DFT results

Cd2 Mg1 Se5 Zn2 in No. 119, keeping the MgHg2Zn2Se5 lattice by PET-MAD-S 1.6 (machine-learned potential) (remark: without LO-TO splitting) -> highest phonon wavenumber at q = 0 (without LO–TO splitting) 318 1/cm
As1 Nb1 Si1 in No. 129, keeping the NbSiSb lattice by DFT-PBEsol (remark: without LO-TO splitting) -> highest phonon wavenumber at q = 0 (without LO–TO splitting) 335 1/cm
F4 La2 S2 Sr1 in No. 139, (001) biaxial strain, ε = +1% by DFT (r2SCAN) (remark: without LO-TO splitting) -> highest phonon wavenumber at q = 0 (without LO–TO splitting) 376 1/cm
MgScPt in Cmcm, -4.5% biaxial strain in the (001) plane by DFT (r2SCAN) (remark: without LO-TO splitting) -> highest phonon wavenumber at q = 0 (without LO–TO splitting) 355 1/cm
NiAgCu3 in Imm2, +3% biaxial strain in the (001) plane by DFT (r2SCAN) (remark: without LO-TO splitting) -> highest phonon wavenumber at q = 0 (without LO–TO splitting) 236 1/cm
MgAgBi in P4/nmm by WC (remark: without LO-TO splitting) -> highest phonon wavenumber at q = 0 (without LO–TO splitting) 199 1/cm
antiperovskite Sr3SnO in No. 221, biaxially strained by +2.4% in the (001) plane, cell otherwise fixed by DFT-PBEsol (remark: without LO-TO splitting) -> highest phonon wavenumber at q = 0 (without LO–TO splitting) 247 1/cm
C1 Ga1 Li1 in No. 216 by DFT-PBEsol (remark: without LO-TO splitting) -> highest phonon wavenumber at q = 0 (without LO–TO splitting) 542 1/cm
CsNbO3 (caesium niobate) in No. 160 by MACE-MPA-0 (machine-learned potential) (remark: without LO-TO splitting) -> highest phonon wavenumber at q = 0 (without LO–TO splitting) 646 1/cm
Sc2Te2Se in Cc, +3% shear strain between [010] and [001] by DFT-PBEsol (remark: without LO-TO splitting) -> highest phonon wavenumber at q = 0 (without LO–TO splitting) 277 1/cm
Mo4 Ta3 in No. 166 by DFT-PBEsol (remark: without LO-TO splitting) -> highest phonon wavenumber at q = 0 (without LO–TO splitting) 242 1/cm
Rh7In in Fm-3m by vdW-DF-cx (remark: without LO-TO splitting) -> highest phonon wavenumber at q = 0 (without LO–TO splitting) 266 1/cm
YVO4 in P4/nbm by DFT-PBEsol (remark: without LO-TO splitting) -> highest phonon wavenumber at q = 0 (without LO–TO splitting) 798 1/cm [experiment: YVO4 (I41/amd): highest zone-centre phonon 891.1 cm⁻¹ (Raman)]
Ga1 Sb2 Sc1 Te6 in No. 160 by rVV10 (remark: without LO-TO splitting) -> highest phonon wavenumber at q = 0 (without LO–TO splitting) 208 1/cm
Ag1 Al2 Sc3 Se8 in No. 160 by DFT-PBEsol (remark: without LO-TO splitting) -> highest phonon wavenumber at q = 0 (without LO–TO splitting) 333 1/cm
Heusler MgNi2In by PET-OMat-S (machine-learned potential) (remark: without LO-TO splitting) -> highest phonon wavenumber at q = 0 (without LO–TO splitting) 275 1/cm
Hf3 N1 in No. 182 by hybrid DFT (HSE06) (remark: without LO-TO splitting) -> highest phonon wavenumber at q = 0 (without LO–TO splitting) 536 1/cm
Ag1 In4 Pd2 Sr1 in No. 71 by hybrid DFT (HSE06) (remark: without LO-TO splitting) -> highest phonon wavenumber at q = 0 (without LO–TO splitting) 166 1/cm
O6 Pb1 Ru1 Te1 in No. 149, (0001) biaxial strain, ε = +1% by DFT-PBEsol (remark: without LO-TO splitting) -> highest phonon wavenumber at q = 0 (without LO–TO splitting) 631 1/cm
Ba1 H1 Hg1 P1 in No. 129 by hybrid DFT (HSE06) (remark: without LO-TO splitting) -> highest phonon wavenumber at q = 0 (without LO–TO splitting) 806 1/cm
Co1 Ga3 La1 in No. 107 by PET-OMat-S (machine-learned potential) (remark: without LO-TO splitting) -> highest phonon wavenumber at q = 0 (without LO–TO splitting) 256 1/cm
HfZrMoGa in P4mm by DFT-PBEsol (remark: without LO-TO splitting) -> highest phonon wavenumber at q = 0 (without LO–TO splitting) 223 1/cm
Mg5 Te6 Zn1 in No. 162, [0001] axis strained uniaxially by -1% by PET-MAD-S 1.6 (machine-learned potential) (remark: without LO-TO splitting) -> highest phonon wavenumber at q = 0 (without LO–TO splitting) 293 1/cm
S1 Se2 Sn4 Te1 in No. 65, keeping the Pb4Se2STe lattice by DFT (LDA) (remark: without LO-TO splitting) -> highest phonon wavenumber at q = 0 (without LO–TO splitting) 151 1/cm